Compound	Symmetry	Case	Functional	Remark	Result	expt.
half-Heusler NiTiSi	-	-	DFT (PBE)	-	Hill shear modulus 92.99 GPa; isotropic Young's modulus in the Voigt–Reuss–Hill (VRH) scheme 234.2 GPa; stiffness matrix element C11 271.9 GPa; stiffness matrix element C12 107.1 GPa; stiffness matrix element C44 100.8 GPa	-
Pb₄C₃Ge	P4̄3m, #215	uniaxial [110] strain of +1.5%	DFT (PBE)	-	mean density of states in a window of roughly ±0.2 eV centred on EF 0.206 states/eV per atom; strain energy 1.294 meV atom⁻¹; uniaxial stress σ (positive in tension) 1.299 GPa	-
filled skutterudite Ru₄LaAs₁₂	Im3̄, #204	-	PET-OMAD-S (machine-learned potential)	-	volume 18 Å^3/atom	-
2H-NbSe₂	P6₃/mmc, #194	biaxially strained by -0.5% in the (0001) plane	PBE+D3(BJ)	-	calculated energy band gap 0.0 eV	unstrained NbSe2 (P63/mmc): band gap 0 eV (a metal, no gap)
elpasolite Cs2LiYCl6	Fm-3m	at 6 GPa	r2SCAN meta-GGA	-	volume 25 Å^3/atom	Cs2LiYCl6 (Fm-3m) at ambient pressure: volume 28.82 Å³/atom (diffraction)
GeC	Imm2	-	GFN1-xTB (tight binding)	-	mean density of states in a window of roughly ±0.2 eV centred on EF 0.237 states/eV per atom	-
PbZrO3	Amm2	-0.75% uniaxial strain along [010]	HSE06@PBE	-	calculated direct band gap 3.933 eV	-
Ru₃LuB₂	P6/mmm, #191	biaxially strained by +3% in the (0001) plane	PET-OMat-S (machine-learned potential)	-	volume 14 Å^3/atom	unstrained Ru3LuB2 (P6/mmm): volume 12.88 Å³/atom (diffraction)
Al2O3	R-3	-	PBE+D3(BJ)	without LO-TO splitting	highest-frequency Γ mode without LO–TO splitting 730 cm⁻¹	Al2O3 (corundum, R-3c): highest zone-centre phonon 751 cm⁻¹ (ceramic, Raman backscattering)
AlBN₂	Amm2, #38	at 4 GPa	DFT-LDA	-	calculated direct band gap 2.875 eV	-
Hf₂SrBaO₆	P4/mmm, #123	same cell size and shape as BaSrTi₂O₆	DFT (PBE)	-	incompressibility 291 GPa	-
Si₃Ge₂Sn	P3m1, #156	biaxially strained by +1.2% in the (101̄0) plane	SevenNet-0 (machine-learned potential)	-	strain energy 2.139 meV atom⁻¹; average in-plane stress (tensile positive) 1.214 GPa	-
Zn₃HgSe₂Te₂	P3m1, #156	-	DFT (PBE)	-	formation energy from the elements -0.4 eV/atom	-
Hg₂NF	R3m, #160	-	DFT (PBE)	-	a 3.832 Å; unit cell dimension c 19.18 Å; volumetric mass density 8.869 g/cm3; avg. NN distance rNN 2.270 Å	-
WMo2S6	P3m1	-	rev-vdW-DF2	-	formation energy from the elements -1.0 eV/atom	-
Cu₂Sb	P4/nmm, #129	uniaxial [110] strain of -1.5%	AM05	-	volume 16 Å^3/atom	unstrained Cu2Sb (P4/nmm): volume 16.28 Å³/atom (diffraction)
NiMnPd₂O₄	C2/m, #12	same cell size and shape as Pd₂CoNiO₄	DFT (PBEsol)	-	magnetic moment 0.5 Bohr magnetons per atom	-
Ga₅In₂As₇	R3m, #160	biaxially strained by +1% in the (0001) plane	DFT (PBE)	-	a 4.199 Å; unit cell dimension c 71.03 Å; volumetric mass density 5.065 g/cm3; avg. NN distance rNN 2.517 Å; smallest first-neighbour distance of gallium 2.483 Å; longest Ga–X distance (X = first-shell neighbor) 2.547 Å	-
Lu4IrAuAg2	R-3m	-	r²SCAN+rVV10	-	mean density of states in a window of roughly ±0.2 eV centred on EF 0.532 states/eV per atom	-
AlSc₂YN₄	I4̄m2, #119	-	PET-OMat-S (machine-learned potential)	-	formation energy from the elements -1.5 eV/atom	-
orthorhombic CrVO4	Cmcm	-	r²SCAN+rVV10	not the ground state	largest atomic spin magnetic moment 2.785 Bohr magnetons	ordered moment 2.1 μB (CrVO4 type, for Cr, neutron diffraction)
CrHg₂O₃	C2/c, #15	-	PBE+U	-	formation energy from the elements -1.2 eV/atom	-
Mo₂Hf₄BN	P3̄m1, #164	-	RPBE	-	mean density of states in a window of roughly ±0.2 eV centred on EF 0.951 states/eV per atom	-
ZnLi	P4/mmm, #123	-	DFT (PBE)	-	volume 15 Å^3/atom	ZnLi (Fd-3m): volume 15.14 Å³/atom (diffraction)
SnSi11	C2	-	r2SCAN meta-GGA	-	formation energy from the elements 0.0 eV/atom	-
TiBNP	P6̄m2, #187	-	MACE-MPA-0 (machine-learned potential)	doubtful: it includes the strain energy of another functional's geometry	formation energy from the elements -0.6 eV/atom	-
Co₂LiNaO₄	Pmm2, #25	uniaxial [001] strain of -0.8%	PET-OMAD-S (machine-learned potential)	-	strain energy 0.116 meV atom⁻¹; uniaxial stress σ (positive in tension) -0.452 GPa	-
Zn3V2O8	Cmce	-	DFT-LDA	-	calculated direct band gap 2.736 eV	band gap 2.96 eV (powder, UV-vis absorption edge with integrating sphere)
Cr₄O₅	Cmcm, #63	-	MACE-MPA-0 (machine-learned potential)	-	wavenumber of the lowest-lying optical phonon at the Brillouin zone centre (negative if imaginary) -45.94 cm⁻¹	-
CrEr₃Ge₂	Pnma, #62	-	DFT (PBE)	-	a 11.50 Å; unit cell dimension b 4.316 Å; unit cell dimension c 10.68 Å	-
LaB₆	Pm3̄m, #221	-	r2SCAN meta-GGA	-	formation energy from the elements -0.6 eV/atom	formation enthalpy -400.4 kJ/mol (298 K, solution calorimetry in Pt)
ScYSi₂O₇	C2, #5	biaxially strained by +1.2% in the (001) plane	r2SCAN meta-GGA	-	volume 12 Å^3/atom	-